Compound; Space group; measured; Theory; Result
Y₂FeIn; P4/mmm, No. 123; -; DFT (r2SCAN); "resistivity × MFP, worst axis 31.2 ×10⁻¹⁶ Ω m²; transport spin polarization 42 %"
Ba₂ZnThTe₅; Cmc2₁, No. 36; -; r²SCAN+rVV10; "E_hull 3 meV per atom; cohesive energy 4.32 eV/atom; volumetric mass density 6.22 g/cm3; ΔE_f with SOC -1.538 eV/atom"
Mg₃Rh₂Ag; P4/mmm, No. 123; -; DFT (r2SCAN); "rhodium 4d density of states at the Fermi energy per eV per rhodium atom 0.36; silver 4d density of states at the Fermi energy per eV per silver atom 0.021"
Pd₅Zn₂As; Pbam, No. 55; -; DFT (r2SCAN); "450 nm reflectance 52 %; 550 nm reflectance 59 %; 633 nm reflectance 60 %; 650 nm reflectance 61 %"
PrNi₂; Fd3̄m, No. 227; volume 16.01 Å³/atom (diffraction); DFT (r2SCAN); mean atomic volume 16.2 Å³ per atom
YMnAl₃; Pnma, No. 62; -; DFT (r2SCAN); "resistivity × MFP, worst axis 47.4 ×10⁻¹⁶ Ω m²; transport spin polarization 45 %"
Lu₆FeSb₂; P6̄2m, No. 189; -; DFT (r2SCAN); "volume dependence of the magnetic moment, ∂ln m/∂ln V 1.21; bulk modulus 68.7 GPa"
ordered Na₁.₅Li₀.₅NpO₃; P1̄, No. 2; -; DFT (r2SCAN); VB1–VB2 splitting in the spin channel of the VBM 0.01 eV